DFT results

According to r2SCAN+rVV10, S$_{12}$Se$_{10}$W$_7$ (P1, #1) has a net magnetization of 0.00 Bohr magnetons per atom. At the DFT (r2SCAN) level, O$_6$TcTe$_2$ (I4cm, #108) shows a B$_0$ of 52 GPa. At the r2SCAN+rVV10 level, Cu$_3$Sb$_3$Y (Pmn2$_1$, #31) shows an atomic volume of 20.0 A^3/atom. At the r2SCAN+U level, NiW2O6 (P42/mnm) shows a maximum local magnetic moment of 1.67 μ_B, a net magnetization of 0.00 T and a min(E$_{non}$-FM) − E$_{FM}$ of -41 meV per magnetic atom. At the DFT (r2SCAN) level, O$_5$Pd$_2$SiZn (P4/nmm, #129) shows a calculated E$_g$ of 1.28 eV. According to DFT (r2SCAN), HfLaO$_5$Sc (Pnma, #62) has an E$_f$ of -3.76 eV/atom. According to DFT (r2SCAN), Pt has a net magnetization of 0.00 Bohr magnetons per atom. According to DFT (r2SCAN), a CuLi$_2$Pt(331) slab (Fm-3m, #225) has a workfunction of 3.51 eV. At the DFT (r2SCAN) level, BaFe2GeSe6 (P-1) shows a calculated density of 4.69 g/cc, a decomposition energy ΔE$_d$ (compound minus competing phases) of 26 meV atom⁻¹, a crystal binding energy relative to isolated atoms of 3.83 eV/atom and a density of states at the Fermi level of 0.24 per eV per atom. At the DFT (PBEsol) level, GaMn$_3$Ti$_4$ (Im-3m, #229) shows a G-modulus of 77 GPa and an E-modulus of 201 GPa. According to DFT (r2SCAN), BaLa$_3$O$_3$ (Pm-3m, #221) has an atomic volume of 21.0 A^3/atom. At the r2SCAN+rVV10 level, Bi2PoTe2 (P21/m) shows an E$_f$ of -0.24 eV/atom. At the hybrid DFT (HSE06) level, AlAs$_4$GaMn$_2$O$_{16}$ (C2, #5) shows an E$_f$ of -1.66 eV/atom. According to r2SCAN with spin-orbit coupling in second variation, AuMn (P4/mmm, #123) has a μ$_{orb}$ of the most magnetic atom (r2SCAN) of -0.011 μ_B. At the DFT (r2SCAN) level, Cu$_2$MoO$_6$ (Fddd, #70) shows a calculated density of 5.12 g/cc, a decomposition energy ΔE$_d$ (compound minus competing phases) of 175 meV atom⁻¹ and a crystal binding energy relative to isolated atoms of 4.48 eV/atom. At the hybrid DFT (HSE06) level, Cs2MnI2Cl4 (I4/mmm) shows a calculated minimum vertical gap between the valence and conduction bands of 1.64 eV and a calculated density of 3.76 g/cc. At the DFT (r2SCAN) level, LaMgCu4 (F-43m) shows a B$_0$ of 88 GPa. According to DFT (r2SCAN), Y4InN5 (C2/m) has an E$_f$ of -1.54 eV/atom. At the r2SCAN+rVV10 level, AuF$_7$Ru (P2$_1$/c, #14) shows a maximum local magnetic moment of 1.50 μ_B, a net magnetization of 0.00 T and a min(E$_{non}$-FM) − E$_{FM}$ of -22 meV per magnetic atom. At the a fit to the RPA's screening (on r2SCAN's bands) level, AlB$_2$GaO$_6$ (C2/c, #15) shows a screening wavenumber of 1.55 Å⁻¹. At the DFT (PBEsol) level, Ca$_7$H$_{23}$Ni$_{20}$ (I4/mmm, #139) shows an atomic volume of 9.0 A^3/atom. According to DFT (r2SCAN), BeNi (P2$_1$3, #198) has a G-modulus of 64 GPa and an E-modulus of 171 GPa. In the lab, BeNi (Pm-3m) shows a Young's modulus of 186 GPa. At the DFT (r2SCAN) level, pyrite-type MgTe$_2$ shows a net magnetization of 0.00 Bohr magnetons per atom. According to DFT (r2SCAN), BIn$_9$ (P-1, #2) has a calculated density of 6.92 g/cc, a crystal binding energy relative to isolated atoms of 2.73 eV/atom and a density of states at the Fermi level of 0.41 per eV per atom.